Calculated properties

ZrCoZnIn (F-43m), neutral C interstitial, 32-atom cell by r2SCAN => largest shift of a host atom 0.332 Å
MgTiCu4 (P4/mmm, no. 123), Va_Cu[0] (14-fold site), 24-atom cell, μ_i = μ_i(pure element) by AM05 (remark: doubtful: it includes the strain energy of another functional's geometry) => formation energy 1.5 eV
MgHgZnS3 (P3m1, no. 156), In_Hg (site 2 of 2), 1 out of 8 by mBEEF (remark: doubtful: the moment doesn't fit the electron count, so bands are partly filled on this k-mesh) => net spin moment of the cell 0.721 μB, largest spin moment on one atom 0.056 μB
(100)-oriented CaPtH4 surface (Immm, no. 71), film thickness 9.6 Å by PBEsol => electron affinity 3.7 eV
TiRu4Ge3 (Pmmm, no. 47) by MACE-MPA-0 (machine-learned potential) => shear modulus (Hill average) 103.5 GPa, Young's modulus (Hill average) 272.4 GPa, highest zone-centre vibration of the computed cell 259.2 cm⁻¹, Poisson's ratio (Hill average) 0.315, longitudinal speed of sound in a polycrystal 6.191 km/s, transverse speed of sound in a polycrystal 3.216 km/s
(111)-oriented RhPt3 surface (Pm-3m, no. 221), film thickness 4.5 Å by HSE06 => calculated band gap 0.0 eV
(11-20)-oriented WCo surface (R-3m, no. 166), film thickness 5.4 Å by r2SCAN => magnetic moment 0.7 μB per atom
gamma2-Mn5Al8, Ru_Al (next to 8 Al and 3 Mn), 1 out of 16 by PBEsol (remark: doubtful) => density of states within about 0.4 eV of the Fermi level 0.673 states/eV per atom, spin polarisation near the Fermi level -7.10 %, net spin moment of the cell 5.404 μB, largest spin moment on one atom 1.882 μB
ErCuSi (P63/mmc) by HSEsol => density of states within about 0.4 eV of the Fermi level 0.265 states/eV per atom, spin polarisation near the Fermi level 20.42 %, largest spin moment on one atom 3.029 μB; vs experiment: ordered moment 9.1 μB (for Er, neutron powder diffraction)
(100)-oriented In3AsSb2 surface (C2/m, no. 12), film thickness 9.1 Å by r2SCAN => mean distance to the nearest neighbour 2.844 Å, distance between the film's outermost nuclei 8.661 Å, shortest distance between two atoms 2.398 Å
LaZnAsN (P63mc, no. 186), Va_N[0], 32-atom cell, μ_i = μ_i(pure element) by PBEsol => formation energy -1.1 eV
Mg4PdAg2 (R-3m, no. 166), Pt_Ag, 1 out of 8 by HSE06 => substitution energy -1.8 eV
Li4Ca2MgSi2N6 (C2/m, no. 12) by SCAN+rVV10 => calculated widest gap near the Fermi level 3.752 eV, calculated gap between filled and empty levels 3.752 eV
MnFeAl12 (Amm2, no. 38), H_i[0], 28-atom supercell by HSE06 => density of states within about 0.4 eV of the Fermi level 0.230 states/eV per atom
Si2GeSn (Pmm2), Sb substituting for Sn (next to 2 Ge and 2 Sn), 1 in 8 by r²SCAN+SOC => density of states within about 0.4 eV of the Fermi level 0.184 states/eV per atom
Ta7MoSi4 (Imma, no. 74), long dopant–dopant distance by MS0 => density of states within about 0.4 eV of the Fermi level 0.606 states/eV per atom